Simulation summary

Al5Sc2Zr [I4/mmm], (100) surface plane, 4.1 Å film / DFT-PBEsol / E_vac − EF 3.89 eV
Sc3P2 [Pnma], (010) surface, 7.5 Å film / DFT-r2SCAN / γ_surf 1.69 J m-2
BaCrO4Sr [P2_1/m], (100) surface plane, 11.1 Å film / HSEsol / ionization potential 4.55 eV
As2Pd8Pt [C2/m], (110) surface plane, 7.7 Å film / DFT-r2SCAN / γ_surf 1.40 J m-2
Sc4PSeS2 [Imma] / DFT-PBEsol / average DOS within approximately ±0.4 eV of the Fermi level 0.455 states/eV per atom
AlAs2Ga3Sb2 [P1], Ge incorporated on the Ga sublattice (site 2 of 3), 1 in 12 / DFT-HSE06 / calculated HOMO-LUMO gap 0.000 eV
CoIr2Ti4 [R-3m], neutral Co-on-Ir antisite defect, 28-atom cell / DFT-PBEsol / average DOS within approximately ±0.4 eV of the Fermi level 0.971 states/eV per atom / near-EF spin polarization 10.24 % / maximum spin magnetic moment on a single atom 0.452 μ_B
LaNi4Pt [Cmmm] / MACE-MPA-0 (machine-learned potential) / B0 140 GPa
Au3Cu2Zn3 [P-62m] / DFT-HSE06 / average DOS within approximately ±0.4 eV of the Fermi level 0.252 states/eV per atom
Hf3S3Se2Te [P3m1], P substituting for Te, 1 in 4 / HSE06+D3(BJ) / average DOS within approximately ±0.4 eV of the Fermi level 0.076 states/eV per atom
potassium hexachlorocadmate (K4CdCl6) [R-3c] / DFT-PBEsol / lattice parameter a 11.98 Å / lattice constant c 14.79 Å [experimental value: a = 12.105, c = 14.909 Å (K4CdCl6 type)]
BCoLaN [P4/nmm], (100) surface plane, 16.6 Å film / DFT-HSE06 (remark: doubtful: it includes the strain energy of another functional's geometry) / γ_surf 1.91 J m-2
NbNi2Sn, (110)-oriented film, about 11 Å thick, with Pb for the outermost Sn / BEEF-vdW / average DOS within approximately ±0.2 eV of the Fermi level 0.546 states/eV per atom
Ni2RhSc4 [R-3m], (0001) surface plane, 7.2 Å film / DFT-r2SCAN / γ_surf 1.06 J m-2
Mn5NiS8 [I-4m2] / optPBE-vdW / average DOS within approximately ±0.4 eV of the Fermi level 0.533 states/eV per atom / near-EF spin polarization -42.60 % / maximum spin magnetic moment on a single atom 3.307 μ_B
BaCaS2 [P63/mmc], (11-20) surface, 8.3 Å film / DFT (LDA) / ionization potential 3.88 eV
AuS2ScSeSn [Cmcm] / PET-MAD-S 1.6 (machine-learned potential) / atomic volume 23.1 Å3/atom
KCdCO3F [P-6c2], neutral O vacancy, 42-atom cell, from the pure elements / DFT-r2SCAN / energy of formation 4.20 eV
epsilon-indium monoselenide, Au incorporated on the Se sublattice (site 1 of 2), 1 in 16 / optB88-vdW (remark: doubtful) / calculated widest gap in the density of states around EF 0.546 eV [experimental value: undoped InSe (P-6m2): band gap = 1.31 eV (4 K, near-band-edge photoluminescence peak)]
iron(II) fluoride (FeF2) [C2/m] / DFT-PBEsol (remark: not the ground state) / calculated electronic band gap 0.00 eV
tetragonal silver tantalate, (100) surface plane, 8.3 Å film / DFT-r2SCAN / ionization potential 6.18 eV
ordered W0.75Mo0.25 [Fm-3m], Re incorporated on the W sublattice (next to 8 W), 1 in 24 / DFT-HSE06 / substitutional energy -0.06 eV
CoMgO6Y2 [R-3], (11-20) surface plane, 5.4 Å film / DFT-HSE06 / maximum spin magnetic moment on a single atom 2.313 μ_B
NpO2F2 [R-3m], sheet, 1 layer / rev-vdW-DF2+SOC / maximum spin magnetic moment on a single atom 0.849 μ_B / maximum magnitude of the site-projected orbital moment 2.247 μ_B